| crystal | space group | case | method | remark | result | measured |
|---|---|---|---|---|---|---|
| SnHgLi2Te4 | I-42m | (211) surface | r2SCAN+rVV10 | - | surface energy per unit area 0.41 J/m^2 | - |
| Cu3Li | I4/mmm | - | DFT-r2SCAN | - | formation energy from the elements 0.00 eV atom⁻¹ | - |
| Zr3Hf2N4 | P-3m1 | - | r2SCAN+rVV10 | - | ρ 9.64 g/cc; energy relative to competing phases 39 meV per atom; cohesive energy per atom 7.42 eV atom⁻¹; DOS at EF 0.45 per eV per atom | - |
| LiAsSe2 | Cc | - | G0W0@r2SCAN | - | one-shot GW band gap 0.96 eV | band gap 1.11 eV (powder) |
| MgZr2Ir2 | I4/mmm | - | DFT-r2SCAN | - | V/N 17.6 Å3/atom | - |
| Cd5OS4 | I-4m2 | (100) surface, atoms: as cut | band alignment in G0W0 (on r2SCAN's bands) | - | IP (G0W0) 6.33 eV; electron affinity from one-shot GW 4.40 eV | - |
| TiHfC2 | R-3m | - | r2SCAN+rVV10 | - | magnetization M 0.00 μ_B/atom | - |
| Cu8Ti15WO40 | P1 | - | DFT-r2SCAN | the magnetic order is undecided | magnetization M 0.09 μ_B/atom | - |
| Be8Si7CAs4P12 | P1 | - | DFT-HSE06 | - | V/N 16.5 Å3/atom | - |
| Fe2GeSi | P4/mmm | interstitial H | DFT-PBEsol | - | H binding energy (one added atom) -1.36 eV; lattice volume expansion due to a single hydrogen interstitial 4.2 Å³; change in total magnetization of the cell upon insertion of one H atom 0.59 Bohr magnetons | - |
| Sc4C2Se | R-3m | - | r2SCAN, for its lowest face | - | E_surf 0.94 J/m^2; Φ 3.38 eV | - |
| LaVO3 | Pnma | - | r2SCAN+U+rVV10 | - | ρ 6.57 g/cc; energy relative to competing phases -67 meV per atom | - |
| Cu3Pd2 | P4/mmm | (105) surface | learned potential, on a structure that it relaxed and DFT didn't | - | E_ads of CO (MLIP energy and geometry, no DFT relaxation) -1.41 eV | - |
| ScGeO | P4/nmm | (101) surface | DFT-r2SCAN | - | workfunction 4.17 eV | - |
| CdBi4Se7 | P-3m1 | - | r2SCAN+rVV10 | - | V/N 28.0 Å3/atom | - |
| Li3Cu8 | P-1 | (012) surface | DFT-r2SCAN | - | workfunction 3.87 eV | - |
| HfBaN2 | P4/nmm | ion: Li, by: interstitial, directions: 1 | a search for hops corrected in HSE06 (with a learned potential, which alone relaxed some or all structures) | - | HSE06 migration barrier of interstitial Li along the lowest-energy path 0.82 eV | - |
| Mo13O33 | C2 | - | DFT-r2SCAN | - | ρ 4.88 g/cc; energy relative to competing phases 30 meV per atom; cohesive energy per atom 5.71 eV atom⁻¹; DOS at EF 0.29 per eV per atom | - |
| Sn3Pt12Ta | P4/mmm | - | DFT-r2SCAN | - | ρ 18.46 g/cc; energy relative to competing phases 9 meV per atom; cohesive energy per atom 5.82 eV atom⁻¹; DOS at EF 0.20 per eV per atom | - |
| Pb3La6N2 | I4/mmm | - | DFT-r2SCAN | - | compression modulus 55 GPa | - |
| Bi3Sc4 | I-43d | - | DFT-r2SCAN | - | magnetization M 0.43 μ_B/atom | - |
| Nb8LiO10 | I41/amd | - | DFT-r2SCAN | - | V/N 12.4 Å3/atom | - |
| Ba11Sr4AgO16 | I4/mmm | - | r2SCAN0 | - | magnetization M 0.00 μ_B/atom | - |
| Ga3V12Ge | Pmmm | (010) surface | DFT-r2SCAN | - | surface energy per unit area 2.23 J/m^2 | - |
| NiHoSi2 | Cmcm | (131) surface | DFT-r2SCAN | - | r2SCAN-calculated energy of nondissociative adsorption of NH3 -1.08 eV | - |
| WSr2O5 | Pnma | - | r2SCAN+rVV10 | - | formation energy from the elements -3.02 eV atom⁻¹ | - |
| W2DyNaO8 | P2/c | - | DFT-HSE06 | - | formation energy from the elements -2.55 eV atom⁻¹ | - |
| Zr2YN3 | I4/mmm | La in dilute solid solution | DFT-r2SCAN | - | enthalpy of solution of La -1.11 eV; La solution enthalpy at saturation 0.55 eV; La impurity relaxation volume Ω_rel 11.4 Å³ | - |
| SrN2 | I4/mmm | - | DFT-r2SCAN | - | magnetization M 0.00 μ_B/atom | - |
| Ni4CaB | P6/mmm | (10-11) surface, no spin | DFT-r2SCAN | - | surface energy per unit area 1.89 J/m^2 | - |
| Ag5TlIn7 | Imm2 | - | DFT-r2SCAN | - | ρ 8.83 g/cc; energy relative to competing phases 34 meV per atom; cohesive energy per atom 2.58 eV atom⁻¹; DOS at EF 0.31 per eV per atom | - |
| IrMg3 | P63/mmc | - | BEEF-vdW | - | formation energy from the elements -0.30 eV atom⁻¹ | - |